Computed values

formula & space group & case & measured & functional & remark & result \\
\hline
cubic Laves phase PuRh$_2$ & - & - & - & r²SCAN & doubtful; without LO-TO splitting & maximum zone-center phonon frequency (no LO-TO splitting) 270 1/cm \\
rock-salt HfN & Fm-3m & - & volume = 11.53 Å³/atom (diffraction) & r²SCAN & - & cell volume per atom 11.6 A^3/atom \\
Mo$_3$Cr$_2$ & No. 123 & +2.4% uniaxial strain along [001] & - & MN12-SX & - & computed E$_g$ 0.00 eV \\
Co$_3$Al$_2$ & No. 166 & +0.8% uniaxial strain along [0001] & - & r²SCAN & - & cell volume per atom 12.9 A^3/atom \\
LaBiS & P4/nmm & -2.4% biaxial strain in the (001) plane, other dimensions held & - & HSE06 & doubtful: the k-mesh, or the interpolation on it, may be too coarse & density of states N(E) averaged over approximately E$_F$ ± 0.2 eV 0.082 states/eV per atom \\
Sc4RuPd2Zn & R-3m & - & - & PBEsol+DMFT & - & maximum long-time d-shell magnetic moment in the paramagnetic phase 0.054 μ_B; largest instantaneous d-shell magnetic moment 1.426 μ_B; quasiparticle mass enhancement 1.021 \\
Ba$_2$LaCoO$_6$ & No. 225 & +2% biaxial strain in the (001) plane, other dimensions held & - & r²SCAN & - & net magnetization 0.20 μB per atom \\
Ag$_2$Cd$_3$Sn & No. 12 & - & - & PBEsol & - & density of states N(E) averaged over approximately E$_F$ ± 0.2 eV 0.316 states/eV per atom \\
Zr$_3$Pt$_2$NiGe$_3$ & No. 156 & - & - & PBEsol & - & cell volume per atom 18.3 A^3/atom \\
Zr5Te4 & I4/m & - & - & PBEsol & - & density of states N(E) averaged over approximately E$_F$ ± 0.2 eV 0.604 states/eV per atom \\
Lu$_2$Br$_5$ & No. 11 & -1.5% uniaxial strain along [010] & - & HSE06+D3(BJ) & doubtful: the average over energy may be far from the value at the Fermi level itself, and can even change the other way & density of states N(E) averaged over approximately E$_F$ ± 0.4 eV 0.336 states/eV per atom \\
Sn$_2$SiSe$_3$S & No. 9 & - & - & MACE-MPA-0 (machine-learned potential) & - & B$_0$ 11 GPa \\
Cd4AgAl3 & P4/mmm & - & - & PBEsol & - & cell volume per atom 18.8 A^3/atom \\
Zn2GaPN4 & I-4 & - & - & MACE-MPA-0 (machine-learned potential) & - & B$_0$ 159 GPa \\
UAu$_2$Si$_2$ & No. 129 & - & - & PBEsol & not the ground state & a-axis lattice constant 4.323 Å; length of lattice vector c 9.754 Å; crystal density 12.54 g/cc; mean nearest-neighbor separation 2.592 Å \\
ringwoodite (Mg$_2$SiO$_4$) & - & - & volume = 9.36 Å³/atom (diffraction) & rigid-ion Morse (force field) & - & cell volume per atom 9.7 A^3/atom \\